Q: What does PBE0@PBE give for the (100) surface of GeSiO4 in Pmn21 (4.1 Å film)?
A: The EA is 5.99 eV.

Q: What does GGA-PBEsol give for a Ge substitutional on Al in 2H-aluminum phosphide (1 in 18)?
A: The energy of substitution is 1.75 eV.

Q: What does r²SCAN give for the (010) surface of Ga5As4Sb in Cm (6.2 Å film) (remark: doubtful: it includes the strain energy of another functional's geometry)?
A: The surface energy per unit area is 0.70 J m-2.

Task: estimate the GGA-PBEsol result for a neutral vacancy in rhombohedral antimony in R-3m (32-atom cell) (remark: doubtful).
Answer: D(E) averaged from about 0.4 eV below to about 0.4 eV above E_F 0.329 states/eV per atom

Task: estimate the LDA result for the (11-20) surface of rhombohedral Bi in R-3m (9.2 Å film) (remark: doubtful).
Answer: D(E) averaged from about 0.2 eV below to about 0.2 eV above E_F 0.236 states/eV per atom

Q: What does GGA-PBE give for Al6As5P in P31m?
A: The m_h* (harmonic average over directions) is 0.300 m_0, the G_VRH is 39.68 GPa, the Young's modulus E in the Hill approximation is 100.0 GPa, the largest normal-mode wavenumber at the simulation cell's Brillouin-zone center is 396.1 1/cm and the mixing enthalpy with respect to P63mc AlP and P63mc AlAs is 2.244 meV atom⁻¹.

Task: estimate the PET-OMAD-S (machine-learned potential) result for the (100) surface of ZrSiSe in P4/nmm (9.0 Å film).
Answer: surface energy per unit area 1.68 J m-2

Q: What does PET-OMAD-S (machine-learned potential) give for Pb6TeSe2S3 in C2/m?
A: The bulk modulus is 48 GPa.

Q: What does LDA give for the neutral Si vacancy (site 6 of 7) in Ge5Si7 in P3m1 (36-atom cell, Si-rich) (remark: doubtful: it includes the strain energy of another functional's geometry)?
A: The E_form is 2.31 eV.

Task: estimate the PET-OMat-S (machine-learned potential) result for the (010) surface of In2Ga3P2As3 in Imm2 (8.1 Å film).
Answer: surface energy per unit area 0.55 J m-2

Task: estimate the PET-MAD-S 1.6 (machine-learned potential) result for the (110) surface of CsKSiF6 in F-43m (6.1 Å film).
Answer: surface energy per unit area 0.15 J m-2

Q: What does GGA-PBEsol give for CaPd2As2 in I4/mmm?
A: The volume per atom is 18.6 Å³ per atom.

Q: What does GGA-PBE give for Ga substituting for Mn in wolframite-type MnMoO4 in P2/c (1 in 4) (remark: not the ground state; doubtful: it includes the strain energy of another functional's geometry)?
A: The energy of substitution is 0.35 eV.

Task: estimate the GGA-PBE result for the (100) surface of zirconium titanate in Pmn2_1 (5.8 Å film).
Answer: valence band maximum below the vacuum level 7.51 eV

Q: What does GGA-PBE give for the (10-11) surface of NbFe6Ge6 in P6/mmm (7.7 Å film)?
A: The D(E) averaged from about 0.2 eV below to about 0.2 eV above E_F is 0.955 states/eV per atom, the spin polarization around the Fermi energy is -13.55 % and the maximum local spin moment is 2.257 Bohr magnetons.

Q: What does GGA-PBEsol give for a Zr substitutional on Ti in TiNbH4 in R-3m (1 in 4)?
A: The cell parameter a is 3.182 Å, the c lattice constant is 15.57 Å, the average distance from the dopant site to its 8 nearest neighbors is 2.026 Å and the per-atom volume change ΔV/V_0 is 3.281 %.

Task: estimate the GGA-PBEsol result for VB2 in Cmmm.
Answer: volume per atom 7.7 Å³ per atom
In experiments on VB2 (P6/mmm), the volume is 7.82 Å³/atom (diffraction).

Task: estimate the GGA-PBEsol result for Ba4ZrSnTi2O12 in Pmm2.
Answer: ρ_calc 6.381 g cm⁻³, avg. NN distance r_NN 2.125 Å, cell parameter a 5.789 Å, unit cell dimension b 8.096 Å, c lattice constant 5.813 Å and average distance from Sn to its 6 nearest neighbors 2.064 Å

Task: estimate the MACE-MPA-0 (machine-learned potential) result for a neutral H interstitial defect in Ga2CS in R3m (28-atom cell, from the pure elements).
Answer: E_form -0.16 eV

Task: estimate the GGA-PBEsol result for an I substitutional on Se (site 7 of 7) in BGSe in Pc (1 in 14) (remark: doubtful).
Answer: energy of substitution 1.22 eV

Task: estimate the PBE+D3 result for Al2B3P5 in Cm.
Answer: theoretical band gap E_g 0.56 eV

Task: estimate the LDA result for the (111) surface of L12 MnPt3 in Pm-3m (4.4 Å film).
Answer: surface energy per unit area 2.17 J m-2

Task: estimate the SevenNet-0 (machine-learned potential) result for the (11-20) surface of HfTiN2 in P-6m2 (7.6 Å film).
Answer: surface energy per unit area 2.27 J m-2

Q: What does GGA-PBE give for Ba4Ti3SnO12 in R3m?
A: The volume per atom is 13.8 Å³ per atom.